Computed values

Sn2PtSeS5 (#8) was studied in r2SCAN+rVV10, where its theoretical density equals 5.469 g cm⁻³, its mean nearest-neighbour distance equals 2.442 Å, its lattice parameter a equals 6.310 Å, its length of lattice vector b equals 10.91 Å, its c equals 5.930 Å and its angle β between the conventional lattice vectors a and c equals 91.33 deg. Within DFT-PBEsol, C15 NbCr2 (Fd-3m) (-0.8% uniaxial strain along [001]) is found to have a softest optical mode frequency at q = 0 (negative if unstable) of 194.4 cm-1. V2TiMoS8 (#25) was studied in vdW-DF2, where its E_form equals -1.0 eV per atom. Within rev-vdW-DF2, KInS (#62) is found to have an electronic DOS in a window of about ±0.4 eV centered on the Fermi energy of 0.224 states/eV per atom. TiSn (#139) was studied in DFT-PBEsol, where its average volume per atom equals 21 Å^3/atom. HfMoGe4 (#12) was studied in DFT (r2SCAN), where its softest optical mode frequency at q = 0 (negative if unstable) equals 126.7 cm-1. Within DFT (r2SCAN), Ge3Pb2C3 (#42) is found to have an electronic DOS in a window of about ±0.2 eV centered on the Fermi energy of 0.019 states/eV per atom. Within DFT-PBEsol, BaSr2In4O9 (#155) (remark: doubtful: the cell and its end members may not have kept one structure) is found to have a ΔH_mix relative to Ba3In4O9 (R32) and Sr3In4O9 (R32) of -4.879 meV/atom. Cr3N2 (#166) (-2.4% uniaxial deformation along [1-100], cell otherwise fixed) was studied in PBEsol+DMFT, where its highest long-lived on-site d-electron moment in the paramagnetic (PM) phase equals 0.242 μ_B, its max. d-shell μ_inst equals 1.940 μ_B and its quasiparticle mass enhancement factor m*/mb equals 1.363. Within hybrid DFT (HSE06), wurtzite BeTe (P63mc) (+0.75% biaxial strain in the (11-20) plane) is found to have a theoretical VBM–CBM gap of 2.9 eV. As measured, unstrained BeTe (zincblende, F-43m) has a band gap of 2.7 eV. Within TASK, MgZnCd2Te4 (#8) (+3% biaxial (010) strain at constant perpendicular cell length) is found to have a theoretical lowest direct band-gap energy E_dir of 2.110 eV. MgZn2S3 (#119) was studied in B1WC, where its theoretical lowest direct band-gap energy E_dir equals 3.480 eV. Cd2Zn3S4Te (R3m) (on the lattice of Mg2Zn3S4Te) was studied in HISS, where its theoretical VBM–CBM gap equals 0.9 eV. HfMoN2 (#51) was studied in DFT-PBEsol, where its average volume per atom equals 11 Å^3/atom. Within LAK, L12 CrNi3 (#221) (+2% uniaxial deformation along [001], cell otherwise fixed) is found to have an electronic DOS in a window of about ±0.2 eV centered on the Fermi energy of 0.989 states/eV per atom, an average Fermi velocity of 2.286 10⁵ m/s, a degree of spin polarisation around EF of 50.48 % and a maximum site-projected spin moment of 2.805 μ_B. HfTi2S6 (#162) (-1.5% biaxial (0001) strain at constant perpendicular cell length) was studied in PET-MAD-S 1.6+D3(BJ) (machine-learned potential), where its strain energy per atom equals 5.192 meV/atom and its mean in-plane normal stress in the tension-positive convention equals -2.853 GPa. CuC2N2O2 (#2) was studied in r2SCAN+D4 (remark: not the ground state), where its magnetization M equals 0.1 Bohr magnetons per atom. Within DFT (r2SCAN), MnIn (#191) (+2% uniaxial deformation along [11-20], cell otherwise fixed) is found to have a mean nearest-neighbour distance of 2.832 Å, a minimum first-shell distance around In of 2.818 Å and a longest In bond length in the first coordination shell of 3.272 Å. Within DFT (LDA), Co3Ge (#221) (remark: doubtful) is found to have an average volume per atom of 10 Å^3/atom. Sr4GeTeI2 (#10) (uniaxial [100] strain of +3%) was studied in PBEsol+D3(BJ), where its average volume per atom equals 35 Å^3/atom. Within DFT-PBEsol, W2IrPt (P4/mmm) is found to have a softest optical mode frequency at q = 0 (negative if unstable) of 95.09 cm-1, a phonon-induced electrical resistivity parallel to the basal plane at 300 K of 9.514 uOhm cm, a c-axis electron-phonon resistivity at 300 K of 19.95 uOhm cm, an electron-phonon coupling constant λ of 0.394 and an electron mean free path at 300 K of 10.65 nm. SrZn2PbTeSe3 (Pm) was studied in DD-r2SCANH, where its theoretical VBM–CBM gap equals 2.2 eV. NaRhCl6 (#148) was studied in DFT (r2SCAN), where its E_form equals -0.8 eV per atom. Within DFT (LDA), K2AuCuSe2 (#12) (remark: doubtful) is found to have a mean high-frequency relative permittivity of 6.048 and a directionally averaged long-wavelength refractive index of 2.459.